Simulation summary

With r2SCAN meta-GGA, we obtain for In2AsP (space group P4/mmm) a volume of 22 Å³ per atom.

Calculations on Hf5C4Se (space group R-3m, rhombohedral) with optB86b-vdW (remark: doubtful: it includes the strain energy of another functional's geometry) yield a formation energy of -1.1 eV per atom.

Calculations on LiLa2FeO6 (space group R-3, rhombohedral) (uniaxial strain ε = +1.5% along [0001]) with HSE06 hybrid DFT (remark: not the ground state) yield a theoretical band gap of 2.7 eV.

Calculations on LuAgMo2O8 (space group P-3m1, trigonal) (at 15 GPa) with r2SCAN meta-GGA yield an electron effective mass of 1.49 electron masses.

With DFT (PBEsol), we obtain for Co3Ni3Cu2 (space group Pmn2_1, orthorhombic) (sheared by +0.75% between the [010] and [100] axes) a magnetic moment of 0.8 μB per atom.

With MEAM (force field), we obtain for L12 TiPt3 (space group Pm-3m) (-0.5% uniaxial strain along [001]) a volume of 15 Å³ per atom. When unstrained TiPt3 (Pm-3m) is measured, the volume is 14.80 Å³/atom (diffraction).

With r2SCAN meta-GGA, we obtain for CaH2F4 (space group Fddd, orthorhombic) a formation energy of -2.8 eV per atom.

With MS1, we obtain for HfNi4S4 (space group I-42m, tetragonal) a theoretical band gap of 0.0 eV.